Simulation summary

## CrPt5 (P4/mmm)
PET-OMat-S (machine-learned potential) results
isotropic shear modulus μ (Hill approximation): 75.79 GPa
Young's modulus E in the Hill approximation: 203.9 GPa
elastic stiffness coefficient c11: 375.1 GPa
elastic stiffness coefficient c12: 110.6 GPa
elastic stiffness coefficient c13: 177.7 GPa
elastic stiffness coefficient c33: 291.6 GPa

## VF4 (P21/c), spins alternating (001) planes
rev-vdW-DF2 results
magnetic moment per atom: 0.00 μ_B/atom

## Mg2Ga2S2Se3 (P-3m1)
SevenNet-l3i5+D3(BJ) (machine-learned potential) results
isotropic shear modulus μ (Hill approximation): 21.68 GPa
Young's modulus E in the Hill approximation: 55.60 GPa
elastic stiffness coefficient c11: 87.58 GPa
elastic stiffness coefficient c12: 37.05 GPa
elastic stiffness coefficient c13: 18.36 GPa
elastic stiffness coefficient c33: 67.77 GPa

## CBr3F (Pnma), pressurized to 4.5 GPa
rVV10 results
remark: without LO-TO splitting
top zone-centre optical mode: 966 cm^-1

## Ge3Pb8C (P3m1)
LDA results
density of states within about 0.4 eV of the Fermi energy: 0.320 states/eV per atom

## Sr2InBi5 (I4/mmm)
vdW-DF2 results
density of states within about 0.2 eV of the Fermi energy: 0.641 states/eV per atom

## UPS (I4/mmm)
PBEsol results
magnetic moment per atom: 0.57 μ_B/atom
expt.: UPS (P4/nmm): saturation moment per atom 0.3433 μB (single crystal, 20 K, vibrating-sample magnetometry)

## B2 CoGa, pressurized to 15 GPa
CHGNet 0.3.0 (machine-learned potential) results
mean atomic volume: 11.2 Å3/atom
expt.: CoGa (Pm-3m) at ambient pressure: volume 11.98 Å³/atom (diffraction)

## Y3Ni2Hg3 (P-62m)
r2SCAN results
formation energy per atom: -0.49 eV per atom

## FePt2Pd6 (C2/m)
r2SCAN results
magnetic moment per atom: 0.64 μ_B/atom

## CuZnS2O8 (C2/m), (001) plane strained biaxially by +0.75%
HISS results
largest atomic spin magnetic moment: 0.848 μB

## CoAg7 (I4/mmm)
PBEsol results
bulk modulus B: 124 GPa

## gray As (R-3m), uniaxial strain ∥ [1-100]: +1%
LDA results
elastic strain energy: 0.435 meV per atom
applied uniaxial stress (σ > 0 for tension): 0.893 GPa

## Na2TlSbO4 (I-42m)
SevenNet-l3i5 (machine-learned potential) results
remark: without LO-TO splitting
top zone-centre optical mode: 682 cm^-1

## Ti3Cu4 (I4/mmm), uniaxial strain ∥ [001]: -2.4%
EAM (force field) results
mean atomic volume: 14.4 Å3/atom
expt.: unstrained Ti3Cu4 (I4/mmm): volume 13.86 Å³/atom (diffraction)

## Ba2RuNbO6 (P4/mmm), P4/mmm-type order, 33% pairs of dissimilar atoms
PBEsol results
mean atomic volume: 13.1 Å3/atom

## CoPd5Si3 (I-4m2)
vdW-DF-cx results
density of states within about 0.2 eV of the Fermi energy: 0.385 states/eV per atom

## MnV5Cr2 (I4/mmm)
PBEsol results
density of states within about 0.2 eV of the Fermi energy: 1.045 states/eV per atom
Young's modulus E in the Hill approximation: 155.3 GPa
elastic stiffness coefficient c11: 392.1 GPa
elastic stiffness coefficient c12: 154.8 GPa
elastic stiffness coefficient c13: 152.2 GPa
elastic stiffness coefficient c33: 394.4 GPa

## YNi2P2 (Fddd)
HSE06 results
formation energy per atom: -1.03 eV per atom

## Mg2Ir3Ga (R-3m)
SevenNet-l3i5 (machine-learned potential) results
lowest zone-center optical phonon frequency (negative if imaginary): 40.82 cm^-1

## CoPt3 (P4/nmm), in the unit cell of CoMn3
BEEF-vdW results
calculated band-gap energy: 0.00 eV

## Co3RuAg6Cu6 (Pm), uniaxial strain ∥ [100]: +0.5%
PBEsol results
a-axis lattice constant: 4.661 Å
b: 2.652 Å
lattice parameter c: 17.48 Å
density: 10.08 g cm⁻³
avg. NN distance r_NN: 2.597 Å
shortest Ag–neighbor distance in the first coordination shell: 2.652 Å

## α-cristobalite GeO2, uniaxial strain ∥ [100]: +2%
WC results
calculated band-gap energy: 3.52 eV
expt.: unstrained GeO2 (rutile, P42/mnm): band gap 4.68 eV

## AlNbO4 (P21212), -1% biaxial strain in the (100) plane
PBEsol results
a-axis lattice constant: 4.540 Å
b: 4.887 Å
lattice parameter c: 5.433 Å
density: 5.067 g cm⁻³
avg. NN distance r_NN: 1.912 Å
shortest Al–neighbor distance in the first coordination shell: 1.865 Å